According to r2SCAN+rVV10, trigonal NaScMgB₃ (P-3m1, trigonal) has a volume of 14 Å³ per atom.
According to r2SCAN meta-GGA, monoclinic LaTaO₄ (C2/c, monoclinic) has a shear modulus of 60 GPa and a Young's modulus of 157 GPa.
According to r2SCAN meta-GGA, tetragonal RbBa₂HfTaO₇ (P4/mmm, tetragonal) has a magnetic moment of 0.0 μB per atom.
At the r2SCAN meta-GGA level, rhombohedral Ti₃B₂N₂ (R-3m, rhombohedral) shows a magnetic moment of 0.0 μB per atom.
According to r2SCAN meta-GGA, ZrTa2Be2C4 (R-3m) has a bulk modulus of 271 GPa.
According to r2SCAN+rVV10, monoclinic Cs₂NiTe₃ (P2₁/m, monoclinic) has a magnetic moment of 0.0 μB per atom.
At the r2SCAN+rVV10 level, Ag4SCl2 (Fd-3m) shows a calculated band gap of 1.0 eV.
According to r2SCAN meta-GGA, TiFePt2 (Pmmn) has a shear modulus of 78 GPa and a Young's modulus of 209 GPa.
At the r2SCAN meta-GGA level, rhombohedral BiInSe₃ (R3m, rhombohedral) shows an electronic permittivity by r2SCAN of 11.98.
At the HSE06 hybrid DFT level, orthorhombic CdZnSeS (I2₁2₁2₁, orthorhombic) shows a calculated band gap of 2.2 eV. Measurements on Cd0.5Zn0.5S0.5Se0.5 (wurtzite, P63mc) find a band gap of 2.43 eV (film, 300 K, optical transmission).
According to a learned potential, on slabs that it relaxed and DFT didn't, hexagonal SrPtSb (P-6m2, hexagonal) has a mean surface energy of the equilibrium shape, from slabs that a learned potential relaxed and DFT didn't of 0.94 J/m², a share of the equilibrium shape on its main form of face, from slabs that a learned potential relaxed and DFT didn't of 58 %, a flatness of the equilibrium shape, from slabs that a learned potential relaxed and DFT didn't of 1.06, an elongation of the equilibrium shape, from slabs that a learned potential relaxed and DFT didn't of 1 and a sphericity of the equilibrium shape, from slabs that a learned potential relaxed and DFT didn't of 0.95.
At the r2SCAN+rVV10 level, rhombohedral Ta₂W₂O₁₁ (R-3m, rhombohedral) shows a calculated band gap of 3.3 eV.